Calculated properties

GaCo4Fe3 [Im-3m], transition: Curie; PBE force theorem; θCW (magnetic force theorem): 1558 K; magnon bandwidth from the magnetic force theorem: 916 meV; coefficient D of the long-wavelength magnon dispersion ħω ≈ Dq² from the force theorem: 442 meV Å²
FeCuSe2 [P-42m]; DFT (r2SCAN); largest local moment: 3.29 μ_B; μ0M: 0.00 T; ferromagnetic stabilization energy relative to the lowest competing magnetic order: -374 meV per magnetic atom
TiBAsO6 [Fdd2]; hybrid DFT (HSE06); calculated direct gap Eg^dir: 5.51 eV; density ρ: 2.87 g/cm^3; formation energy with respect to competing phases: 74 meV/atom
Os2USi2 [I4/mmm]; DFT (r2SCAN); cell volume per atom: 16.7 A^3/atom
Ta3N2 [P63/mcm]; DFT (r2SCAN); magnetic moment per atom: 0.00 μ_B/atom
HgAs2 [C2/m]; rev-vdW-DF2; cell volume per atom: 24.8 A^3/atom
PbTlXeF3 [P4/nmm]; r2SCAN+rVV10; density ρ: 6.46 g/cm^3; formation energy with respect to competing phases: 25 meV/atom; atomization energy per atom: 3.28 eV per atom
CuZrGe2 [P4/nmm]; DFT (r2SCAN); elastic shear modulus: 79 GPa; E: 195 GPa
ScZr7Co16In8 [I4mm]; DFT (r2SCAN); density ρ: 8.45 g/cm^3; formation energy with respect to competing phases: 61 meV/atom; atomization energy per atom: 4.57 eV per atom; total density of states (TDOS) at EF: 0.28 per eV per atom
BNI [P21/c]; rev-vdW-DF2; density ρ: 4.25 g/cm^3; formation energy with respect to competing phases: 8 meV/atom
ThTbN2F [P3m1]; DFT (r2SCAN) (remark: 4f levels left out); calculated direct gap Eg^dir: 2.72 eV
LuTh2Te7 [P21/m]; r2SCAN+rVV10; magnetic moment per atom: 0.00 μ_B/atom
CdCuPd2 [Fm-3m]; DFT (r2SCAN); density ρ: 10.69 g/cm^3; atomization energy per atom: 3.58 eV per atom; total density of states (TDOS) at EF: 0.188 per eV per atom
CsVO2Cl2 [Pnma]; DFT (r2SCAN); density ρ: 2.95 g/cm^3; formation energy with respect to competing phases: 17 meV/atom; atomization energy per atom: 4.44 eV per atom
K2TeI6 [P42/m]; r2SCAN+rVV10; magnetic moment per atom: 0.00 μ_B/atom
FeSr2As2 [Ibam]; r2SCAN+rVV10; largest local moment: 3.18 μ_B; μ0M: 0.00 T; ferromagnetic stabilization energy relative to the lowest competing magnetic order: -15.1 meV per magnetic atom
YOBr [Pmmn]; r2SCAN+D3; magnetic moment per atom: 0.00 μ_B/atom
Ag2O [Fd-3m]; DFT-PBE; density ρ: 8.62 g/cm^3; formation energy with respect to competing phases: 191 meV/atom; atomization energy per atom: 2.62 eV per atom; total density of states (TDOS) at EF: 0.76 per eV per atom; vs measured: Ag2O (Pn-3m): density 7200 kg/m³, cohesive energy 2.92 eV per atom (heats of formation)
Mn2CuF6 [P1]; r2SCAN+U; enthalpy of formation: -2.55 eV per atom
LuGaO3 [Pnma]; DFT (r2SCAN); enthalpy of formation: -2.98 eV per atom
Be3Mg5B12 [R-3m]; DFT-PBE; calculated band gap Eg: 0.00 eV
TaBa2TlO6 [Fm-3m]; DFT (r2SCAN); density ρ: 8.38 g/cm^3; formation energy with respect to competing phases: -35 meV/atom; atomization energy per atom: 5.79 eV per atom
Ni2SiO4 [Fd-3m], transition: Néel; r2SCAN+U fit to orders; Weiss temperature θ from a fit to spin-configuration energies: 11 K
ZrTaNb2Co2 [Fmm2]; DFT (r2SCAN); density ρ: 9.99 g/cm^3; formation energy with respect to competing phases: 81 meV/atom; atomization energy per atom: 6.09 eV per atom; total density of states (TDOS) at EF: 0.94 per eV per atom
Ba7O2H7Cl3 [R3m], gap: HSE06, wavelength: 589, thickness: 500; r2SCAN+rVV10 with independent particles and HSE06's gap, at long wavelengths; n(0) (IPA): 1.89; IPA birefringence Δn(0) in the static limit: 0.013
NaLaO2 [I41/amd]; DFT (r2SCAN); density ρ: 4.90 g/cm^3; formation energy with respect to competing phases: -80 meV/atom; atomization energy per atom: 5.56 eV per atom
MnK3As2 [Ibam]; DFT (r2SCAN); magnetic moment per atom: 0.67 μ_B/atom
InYLi2O4 [I-4m2]; DFT (r2SCAN); cell volume per atom: 11.7 A^3/atom
Lu2FeS4 [Fd-3m]; DFT (r2SCAN); cell volume per atom: 22.5 A^3/atom; vs measured: volume 22.54 Å³/atom (diffraction)
Cd2SrTeO6 [Pc]; r2SCAN+rVV10; enthalpy of formation: -1.79 eV per atom
MgCuGe [Pnma]; DFT (r2SCAN); cell volume per atom: 16.0 A^3/atom
Al4Cr2Sc [I4/mmm], no spin; DFT (r2SCAN); incompressibility: 137 GPa